DFT results

compound, symmetry, case, functional, remark, theoretical energy gap [eV], measured
ScZrAl4, No. 216, at the lattice parameters of ScZrGa4, HSE, -, 0.00, -
Zr2VTa, No. 166, -, HSE, not the ground state, 0.00, -
ThOHF, No. 166, -, HSE06+D3(BJ), -, 5.77, -
Ti2ZrVGe2, No. 115, -, vdW-DF3-opt2, -, 0.00, -
Mg5SeTe4, I-4m2, -, PBEsol+D3(BJ), -, 2.41, -
YRh3Al2, No. 191, at the lattice parameters of YCu3Al2, HSE, -, 0.00, -
B5P3Sb2, No. 160, -, PBEsol0, -, 1.28, -
TiCo2In, No. 225, -, r²SCAN, doubtful, 0.00, -
MoNiAl2, No. 225, (001)-plane biaxial strain: +2%, AM05, -, 0.00, -
Xe, No. 194, at 3 gigapascals, vdW-DF3-opt1, -, 6.31, "Xe (solid, Fm-3m) at ambient pressure: band gap = 9.3 eV (55 K)"
Ga7As3Sb4, No. 160, at the lattice parameters of In7As3Sb4, HSE, -, 0.00, -
BaMgS2, No. 63, -, GW (G0W0@PBEsol), -, 3.58, -
Ca2RuZn3, No. 166, -, optPBE-vdW, -, 0.00, -
Ra2YMoO6, No. 225, (001)-plane biaxial strain: +1.5%, HSE, -, 0.00, -
LaPtAsO, No. 129, -, HSE, -, 0.00, -
InNbO4, No. 13, -, RS-DDH, -, 5.21, -
Li2In, No. 63, -, LDA, -, 0.00, -
ScZrTi2As2, No. 107, at the lattice parameters of ScZrTi2Sb2, TM, -, 0.00, -
Ti3Se5Te, No. 156, -, HSE06+D3(BJ), -, 0.00, -
1T-CoTe2, -, -, HSEsol+SOC, -, 0.00, "CoTe2 (Pnnm): band gap = 0 eV (a metal, no gap)"
ZrMo4VN6, R3, on the lattice of ZrNb4VN6, HISS, -, 0.00, -
ZrNi4In, No. 216, -, PBEsol+DMFT, -, 0.00, -
ordered Sc0.25Ga0.25Al0.5N, No. 65, -, mBEEF, -, 2.73, -
ZnSbP, No. 1, -, SG4, -, 0.00, -
CdBiS2I, No. 12, -, WC, -, 1.45, -
wurtz-stannite MgCu2SiS4, -, (001)-plane biaxial strain: +1%, r2SCAN0, -, 4.02, "unstrained MgCu2SiS4 (Pmn21): band gap = 3.2 eV (powder, UV/Vis/NIR diffuse reflectance)"
Mg2CdO3, Immm, -, HSE, -, 3.10, -
Pd2P, No. 225, -, r²SCAN, -, 0.00, -
CuHg2BSe4, No. 82, -, HSE, -, 0.77, -
YGaF6, No. 225, -, GGA-PBEsol, -, 6.71, -
YFCl2, No. 194, at the lattice parameters of YFBr2, vdW-DF3-opt1, -, 4.49, -
Ga3P2Sb, No. 44, -, r²SCAN, -, 1.02, "Ga3P2Sb (alloy, F-43m): band gap = 1.7 eV (film, spectroscopic ellipsometry)"